DFT results

cubic cobalt metal in Fm-3m, #225, spins alternating (001) planes
functional: DFT (PBEsol)
density of states within about 0.4 eV of the Fermi level: 2.166 states/eV per atom
largest spin moment on one atom: 0.000 μB
energy relative to the ferromagnetic start: 129.9 meV per Co atom
experiment: Co (cubic close-packed (fcc), nanocrystalline, Fm-3m): ordered moment 1.8 μB (film, 21.6 nm, for Co, 300 K, SQUID magnetometry)

wurtzite beryllium telluride in P63mc, #186, +1.5% uniaxial strain along [11-20]
functional: HSE06@PBE
theoretical smallest direct gap: 3.405 eV
experiment: unstrained BeTe (F-43m): smallest direct gap 4.1 eV (298 K)

monoclinic GeN2OSi in Cc, #9
functional: GW (G0W0@PBE)
theoretical smallest direct gap: 6.004 eV

tetragonal BaCaO6Ti2 in P4/mmm, #123, +3.6% shear strain between [110] and [001]
functional: r2SCAN+D3(BJ)-ATM
energy relative to the unstrained cell: 4.815 meV/atom
shear stress: 3.662 GPa

tetragonal BiPb in P4/mmm, #123
functional: DFT (PBE)
volume: 32.3 Å³/atom

triclinic HfS8Zr3 in P1, #1, -2.4% uniaxial strain along [100]
functional: DFT (PBE)
lattice constant a: 6.025 Å
lattice constant b: 6.436 Å
lattice constant c: 6.411 Å
density: 4.790 g/cm³
mean distance to the nearest neighbour: 2.546 Å
shortest distance from Zr to its first shell of neighbours: 2.500 Å

1T-PtSe2 in P-3m1
functional: DFT-LDA
lowest optical phonon at the zone centre (negative if imaginary): 160.1 cm⁻¹

monoclinic Ge2NiRu in P21/m, #11, +2.4% biaxial strain in the (001) plane, other dimensions held
functional: DFT-LDA
theoretical band gap: 0.00 eV